Mo2NbNi (Fm-3m, #225), in the TiNbMo2 lattice
functional: MACE-MPA-0 (machine-learned potential)
G_VRH: 23.64 GPa
modulus of elasticity (Hill average): 65.84 GPa
elastic stiffness constant C11: 111.0 GPa
elastic stiffness constant C12: 98.18 GPa
elastic stiffness constant C44: 51.92 GPa
Poisson's ratio (Voigt–Reuss–Hill average): 0.393

fluorite-type CoSi2 (Fm-3m)
functional: RPBE
volume: 13.0 Å³/atom
measured: volume 12.87 Å³/atom (diffraction)

Ru3Ta (R-3m, #166)
functional: DFT-LDA
density of states within about 0.4 eV of the Fermi energy: 1.114 states/eV per atom

IrFe7O12 (C2/m)
functional: PBE+U
volume: 10.7 Å³/atom

AgLi2Ge (Fm-3m, #225)
functional: PET-OMAD-S (machine-learned potential)
heat of formation: -0.25 eV/atom

AlCo8W3 (R3m, #160)
functional: PET-OMat-S (machine-learned potential)
lowest zone-centre optic mode frequency (negative when imaginary): -58.86 cm⁻¹

MoCsO3 (Pm-3m, #221)
functional: GGA-PBEsol
remark: doubtful
density of states within about 0.2 eV of the Fermi energy: 0.231 states/eV per atom

CuNi (P-6m2, #187)
functional: GGA-PBE
mean Fermi velocity ⟨vF⟩: 3.275 10⁵ m/s
direction-averaged ωp: 5.271 eV
bare in-plane plasma frequency ωp,ab: 5.648 eV
intraband plasma energy for polarisation parallel to the c axis: 4.424 eV
directionally averaged resistivity–mean free path product: 6.954 10⁻¹⁶ Ω m²
basal-plane ρλ: 5.873 10⁻¹⁶ Ω m²

ordered Sn0.5Ge0.5Te (P21/m, #11)
functional: rev-vdW-DF2
calculated density: 6.156 g/cc
avg. NN distance rNN: 2.974 Å
cell parameter a: 4.468 Å
unit cell dimension b: 4.348 Å
lattice parameter c: 12.40 Å
lattice parameter β (conventional cell): 90.12 degrees

NbAlO4 (P-4m2, #115)
functional: r2SCAN meta-GGA
volume: 9.8 Å³/atom

AlRu2Ti (P4/mmm, #123)
functional: r²SCAN+D3(BJ)
lowest zone-centre optic mode frequency (negative when imaginary): 161.9 cm⁻¹

ordered HgS0.5Te0.5 (R3m, #160), in the Cd2STe lattice
functional: HSEsol
theoretical VBM–CBM gap: 0.00 eV

CoCu2KF7 (C2/c, #15)
functional: PBE+U
volume: 14.2 Å³/atom

Ag6ZnCl8 (Fm-3m, #225)
functional: GFN1-xTB (tight binding)
lowest zone-centre optic mode frequency (negative when imaginary): 23.28 cm⁻¹

SnGeSi2O8 (Pmmm, #47), ε_[010] = +0.8%, uniaxial
functional: GGA-PBEsol
mh* (harmonic average over directions): 1.408 m_e
strain energy per atom: 0.745 meV/atom
uniaxial normal stress (compression negative): 3.651 GPa

InSc2N3 (P-3m1, #164), -2.4% biaxial strain parallel to (0001)
functional: GGA-PBE
theoretical smallest valence-to-conduction band gap at the same k-point: 1.946 eV

cubic AlLaO3 (Pm-3m, #221), [110]–[001] shear strain: +1.5%
functional: GGA-PBE
strain energy per atom: 1.175 meV/atom
shear stress: 2.252 GPa

Sn3TiS8 (R-3m, #166), in the HfSn3S8 lattice
functional: B3LYP
theoretical smallest valence-to-conduction band gap at the same k-point: 1.734 eV

brookite TiO2, +1.6% biaxial strain in (010), no Poisson relaxation
functional: GGA-PBEsol
avg. NN distance rNN: 1.890 Å
d_min(O–first shell): 1.868 Å
maximum first-shell bond length around oxygen: 2.092 Å

BaCaTi2O6 (P4/mmm), +0.5% uniaxial strain along [110]
functional: r2SCAN meta-GGA
electron band mass: 0.62 m_e

hafnon (HfSiO4), [100] axis strained by +3.6%, remaining dimensions unchanged
functional: HSE06@PBE
theoretical VBM–CBM gap: 7.09 eV
measured: unstrained HfSiO4 (amorphous): band gap 6.0 eV

2H-WSe2 (P63/mmc, #194), -2% biaxial strain parallel to (0001)
functional: GGA-PBEsol
theoretical VBM–CBM gap: 0.87 eV
measured: unstrained WSe2 (2H, P63/mmc): band gap 1.2 eV (bulk, indirect)

Co2PBr (R3m, #160)
functional: SevenNet-l3i5 (machine-learned potential)
bulk elastic modulus: 87 GPa

WSSe, sheet, biaxially strained in plane by +0.5%
functional: GGA-PBE
strain energy per atom: 0.664 meV/atom
mean in-plane 2D stress (positive = tensile): 0.770 N/m